Simulation summary

- CuO6PoRa2 [I4/mmm]: r²SCAN+U principal component of the electric field gradient at the radium site 0.28 ×10²¹ V/m², EFG asymmetry parameter η at the Ra site 0.22, principal component of the electric field gradient at the copper site -17.0 ×10²¹ V/m², EFG asymmetry parameter η at the Cu site 0.01, magnitude of CQ(Cu) 90.2 MHz, Cu NQR frequency ν_NQR (highest line) 45.1 MHz
- NaYPaS4 [Imma]: r²SCAN+rVV10 magnetic moment 0.14 μB per atom
- MnAlW2O8 [P-1]: r²SCAN+U occupation n_2p per O atom 5.0, band center ε_2p − E_VBM of occupied O states -4.91 eV
- C6H9N3O5 [P-1]: r²SCAN+rVV10 cell volume per atom 8.8 Å3/atom [experimental value: volume = 9.26 Å³/atom (120 K, diffraction)]